Simulation summary

Task: estimate the HISS result for Ti$_3$TaMn$_4$ intermetallic [Pmmm].
Answer: theoretical band gap 0.00 eV

Q: What does BEEF-vdW give for Mn$_6$SiGeC$_2$ [I-42m] (under biaxial strain of +3% in the (001) plane)?
A: The net moment is 1.25 μB/atom.

Task: estimate the GGA-PBEsol result for In$_3$AlP$_2$Sb$_2$ [P3m1].
Answer: reflectance at 589 nm 40.86 %, refractive index at 589 nm 4.342, extinction coefficient at 589 nm 0.910, refractive index at 193 nm 0.893 and extinction coefficient at 193 nm 2.331

Q: What does HSE06 hybrid DFT give for LuSiO [R-3m]?
A: The theoretical smallest direct gap is 1.656 eV, the hole mass (harmonic mean over directions) is 0.620 m_e and the median energy of the optical transitions is 4.654 eV.

Task: estimate the optB88-vdW result for Mg$_4$IrPdIn$_2$ intermetallic [P-6m2].
Answer: volume 20.1 Å³/atom

Task: estimate the GGA-PBEsol result for the yttrium silicide YSi$_3$ [I4/mmm].
Answer: theoretical band gap 0.00 eV

Task: estimate the HSE06+D3(BJ) result for HfWSnS6 [Cm] (remark: doubtful: it includes the strain energy of another functional's geometry).
Answer: energy of formation -0.91 eV/atom

Q: What does GGA-PBEsol give for MgSb$_4$O$_8$ [P-1]?
A: The hole mass (harmonic mean over directions) is 1.491 m_e and the median energy of the optical transitions is 5.059 eV.

Task: estimate the r2SCAN meta-GGA result for Ge3Si4C3 [Cm] (at 8 GPa) (remark: doubtful: the cell's symmetry or starting geometry may have kept it from a lower structure).
Answer: longest distance from Ge to its first shell of neighbours 2.419 Å and change in volume -6.986 %

Task: estimate the r2SCAN meta-GGA result for AuCuBr6 [R-3] (remark: doubtful: the gap is so narrow that the bands may be crossed or inverted).
Answer: theoretical smallest direct gap 0.081 eV

Task: estimate the r2SCAN meta-GGA result for guanajuatite (bismuth selenide).
Answer: hole mass (harmonic mean over directions) 0.561 m_e
In experiments on Bi2Se3 (R-3m), the hole mass is 0.12 m_e.

Task: estimate the WC result for In$_2$Al$_3$PAs$_4$ [Imm2].
Answer: energy of formation -0.37 eV/atom

Task: estimate the SevenNet-0 (machine-learned potential) result for FeRu$_3$Al$_{12}$ intermetallic [Amm2] (under biaxial strain of -2.25% in the (001) plane).
Answer: energy relative to the unstrained cell 5.970 meV/atom and mean in-plane stress, positive in tension -2.592 GPa

Task: estimate the GGA-PBEsol result for CoGa$_2$ intermetallic [P4/mmm].
Answer: volume 14.7 Å³/atom

Task: estimate the GGA-PBEsol result for Fe$_5$B$_2$Si [I4/mcm] (ε_[100] = +2.4%, uniaxial).
Answer: net moment 0.97 μB/atom
Experiment gives Fe5B2Si (I4/mcm) a net moment of 1.13 μB/atom (at 5 K, from the magnetisation in 5 T, on a polycrystal).

Task: estimate the PBEsol+SOC result for silicon [Pm-3m].
Answer: theoretical band gap 0.00 eV
When Si (phase not stated) is measured, the band gap is 1.1 eV (indirect, bulk).

Q: What does r2SCAN meta-GGA give for Ba6Zn2HgIn3 [Immm] (+4.5% shear strain between [010] and [100])?
A: The density of states within about 0.4 eV of the Fermi level is 0.740 states/eV per atom, the energy relative to the unstrained cell is 4.448 meV/atom and the shear stress is 0.863 GPa.

Task: estimate the r2SCAN meta-GGA result for Pt3Co5Pd2 [P3m1].
Answer: theoretical band gap 0.00 eV

Q: What does r2SCAN+rVV10 give for ZrTiSSe3 [Pm]?
A: The shortest distance from S to its first shell of neighbours is 2.448 Å and the longest distance from S to its first shell of neighbours is 2.544 Å.

Task: estimate the GGA-PBEsol result for the calcium cobalt antimonide CaCoSb$_2$ [P4/nmm].
Answer: density of states within about 0.2 eV of the Fermi level 0.550 states/eV per atom, spin polarisation near the Fermi level 11.38 %, largest spin moment on one atom 0.603 μB and orbital moment of the most magnetic element 0.044 μB

Task: estimate the r2SCAN+D3(BJ)-ATM result for YPdAl$_5$ intermetallic [P4/mmm] (ε_[100] = -0.5%, uniaxial).
Answer: volume 17.9 Å³/atom

Q: What does WC give for BaLuTe2Br [P4/mmm]?
A: The elastic constant C13 is 14.90 GPa, the elastic constant C33 is 101.3 GPa, the elastic constant C44 is 13.91 GPa, the Poisson's ratio (Hill average) is 0.280, the longitudinal speed of sound in a polycrystal is 3.432 km/s and the transverse speed of sound in a polycrystal is 1.898 km/s.

Task: estimate the PET-OMat-S (machine-learned potential) result for Pt2PSb2Cl [P21].
Answer: energy of formation -0.41 eV/atom

Q: What does HSE06 hybrid DFT give for GaBP$_2$ [P3m1]?
A: The theoretical smallest direct gap is 1.305 eV.

Task: estimate the PET-OMat-S (machine-learned potential) result for SmCoGa [P4/nmm].
Answer: elastic constant C44 14.65 GPa, Poisson's ratio (Hill average) 0.304, longitudinal speed of sound in a polycrystal 3.374 km/s, transverse speed of sound in a polycrystal 1.790 km/s and elastic Debye temperature 220.1 K

Task: estimate the r2SCAN+D3(BJ) result for C16H11BrO [P21/c] (at 1 GPa).
Answer: theoretical smallest direct gap 1.970 eV

Q: What does r2SCAN+D3(BJ) give for the palladium telluride Pd$_2$Te$_3$ [R-3m]?
A: The volume is 23.5 Å³/atom.

Task: estimate the r2SCAN meta-GGA result for Mo4AuGeC2 [P-6m2] (-2.4% uniaxial strain along [11-20]).
Answer: volume 13.5 Å³/atom

Task: estimate the DFT-LDA result for InAs [P63mc] (on the lattice of InSb) (remark: without LO-TO splitting).
Answer: top optical phonon 169 cm-1
Experimentally, unstrained InAs (F-43m) has a highest zone-centre phonon of 216.3 cm⁻¹ (Raman line scan).

Q: What does MN12-SX give for the gallium aluminum sulfide GaAlS$_2$ [I4/mcm]?
A: The theoretical smallest direct gap is 1.367 eV.

Task: estimate the r2SCAN meta-GGA result for the titanium tantalum cobalt silicide Ti$_3$TaCo$_4$Si$_4$ [Pmm2] (remark: doubtful: it includes the strain energy of another functional's geometry).
Answer: energy of formation -0.37 eV/atom

Q: What does r2SCAN meta-GGA give for Hf$_2$CrPt intermetallic [P4/mmm]?
A: The volume is 17.3 Å³/atom.